AuZn in #227, in the LiZn lattice
functional: PBEsol
remark: without LO-TO splitting
top optical phonon: 200 cm-1

L12 Ni3Ge, at 8 GPa
functional: AM05
remark: without LO-TO splitting
top optical phonon: 348 cm-1

Mn2Fe5Co in #38
functional: PET-OMat-S (machine-learned potential)
remark: without LO-TO splitting
top optical phonon: 312 cm-1

ZnCl2 (zinc dichloride) in #166, in the NiCl2 lattice
functional: rev-vdW-DF2
remark: without LO-TO splitting
top optical phonon: 272 cm-1

fluorite-type cobalt disilicide, -0.5% strain applied along the [111] axis
functional: r2SCAN
remark: without LO-TO splitting
top optical phonon: 352 cm-1

ordered AlP0.6As0.4 in #119, (110) biaxial strain, ε = -0.75%
functional: r2SCAN
remark: without LO-TO splitting
top optical phonon: 465 cm-1

Li6ZnO4 in #137
functional: RPBE
remark: without LO-TO splitting
top optical phonon: 660 cm-1

AlInO3 in #194
functional: PBE
remark: without LO-TO splitting
top optical phonon: 738 cm-1

Mn3Fe3Sn2 in #187
functional: SevenNet-l3i5 (machine-learned potential)
remark: without LO-TO splitting
top optical phonon: 272 cm-1

MoNiSi in #216
functional: MACE-MPA-0 (machine-learned potential)
remark: without LO-TO splitting
top optical phonon: 242 cm-1

SrAg2ZrSe4 in #35, in the SrAg2ZrTe4 lattice
functional: PBE
remark: without LO-TO splitting
top optical phonon: 243 cm-1

Ti3V3Al2C4 in #164
functional: PET-MAD-S 1.6 (machine-learned potential)
remark: without LO-TO splitting
top optical phonon: 641 cm-1

AlSbP2Br2 in #10
functional: PET-MAD-S 1.6 (machine-learned potential)
remark: without LO-TO splitting
top optical phonon: 460 cm-1

SrPbPBr, sheet
functional: PET-OMat-S (machine-learned potential)
remark: without LO-TO splitting
top optical phonon: 268 cm-1

CsCu2Cl3 in #63
functional: PBEsol
remark: without LO-TO splitting
top optical phonon: 292 cm-1

ordered Cs0.5Rb0.5Cl in #164
functional: PBEsol
remark: without LO-TO splitting
top optical phonon: 144 cm-1

rock-salt strontia, at 5 GPa
functional: PBE+D3
remark: doubtful; without LO-TO splitting
top optical phonon: 233 cm-1
lab value: SrO (Fm-3m) at ambient pressure: highest zone-centre phonon 224.2 cm⁻¹ (TO mode)

LaTiO2S in #123
functional: SevenNet-0 (machine-learned potential)
remark: without LO-TO splitting
top optical phonon: 406 cm-1

KCuWCl6 in #216
functional: SevenNet-0 (machine-learned potential)
remark: without LO-TO splitting
top optical phonon: 346 cm-1

ordered Zr0.5Hf0.5N in #123
functional: MACE-MPA-0 (machine-learned potential)
remark: without LO-TO splitting
top optical phonon: 455 cm-1

skutterudite iridium triantimonide, -2.4% strain along [111], no Poisson relaxation
functional: r2SCAN
remark: without LO-TO splitting
top optical phonon: 221 cm-1

Sr2Hg4CdSn in #166
functional: PBE
remark: without LO-TO splitting
top optical phonon: 109 cm-1

Hf3Zr4Si in Pmm2
functional: MACE-MPA-0 (machine-learned potential)
remark: without LO-TO splitting
top optical phonon: 220 cm-1

CsCdSb in P4/nmm
functional: r2SCAN+D4
remark: without LO-TO splitting
top optical phonon: 140 cm-1